First-principles data

Ni₁₁Ir [P4/nmm] by r2SCAN => K0 225 GPa
Mg₂PtSi [P6₃/mmc] by r2SCAN => K0 109 GPa
Te₂S₄ [C2/m] by r2SCAN+rVV10 => K0 15 GPa
RbVF3 [Pm-3m] by r2SCAN+U => K0 75 GPa
Cu2Th2O7 [Fd-3m] by r2SCAN+U => K0 167 GPa
Mn₃Al [I4/mmm] by r2SCAN => K0 100 GPa
NaSrNbVO6 [P21] by r2SCAN => K0 146 GPa
chalcopyrite ZnSnN2 [I-42d] by r2SCAN+rVV10 => K0 156 GPa
Fe₃GeH [Pm3̄m] by r2SCAN => K0 152 GPa
Co₉Se₈ [Fm3̄m] by r2SCAN => K0 51 GPa
Al2Si2O7 [C2/m] by r2SCAN => K0 195 GPa
BiVO3 [Cc] by r2SCAN+U => K0 124 GPa; vs experimental value: BiVO3 (Pm-3m): bulk modulus 165 GPa (synchrotron powder XRD on decompression in a diamond anvil cell)
LaNdMn₂As₂Te₂ [Pmm2] by r2SCAN+rVV10 => K0 60 GPa
As₅F₃ [P3̄] by r2SCAN+rVV10 => K0 16 GPa
Cu₁₃CrGe₃S₁₆ [P4̄3n] by r2SCAN => K0 83 GPa
Mn₂GeC [P6₃/mmc] by r2SCAN => K0 166 GPa
Rh₂FeAl [P4/mmm] by r2SCAN => K0 217 GPa
BiGaO3 [Pcca] by r2SCAN => K0 94 GPa
YbPaO₃ [Pnma] by r2SCAN => K0 135 GPa
TaFeSn₄ [P4/nbm] by r2SCAN => K0 85 GPa
Co₂MnO₅(OH) [Cm] by r2SCAN => K0 190 GPa
chromium(III) oxide [P6₃22] by r2SCAN+U => K0 227 GPa; vs experimental value: Cr2O3 (α-Al2O3 type (trigonal), R-3c): bulk modulus 232.2 GPa (single crystal, 293 K, isothermal, Hill average, ultrasonic pulse)
MnFeRu₄SnSb [P4/mmm] by r2SCAN => K0 217 GPa
MnAl₃ [Pm3̄m] by r2SCAN => K0 93 GPa
NiCO3·5H2O [P-1] by r2SCAN+rVV10 => K0 31 GPa
Ti₄MnInGa₂ [Pmmm] by r2SCAN => K0 104 GPa
Ti6FeC7 [R-3] by r2SCAN => K0 258 GPa
tungsten dinitride [P6̄m2] by PBEsol => K0 378 GPa
Zr₂Ga [I4/mcm] by r2SCAN => K0 112 GPa
TaRuAs [Pnma] by r2SCAN => K0 251 GPa
K3Na3Ba2Sr4Ir18Ge18 [Cmm2] by r2SCAN => K0 55 GPa
Ca₂CuSnGeAs [P6₃mc] by r2SCAN => K0 58 GPa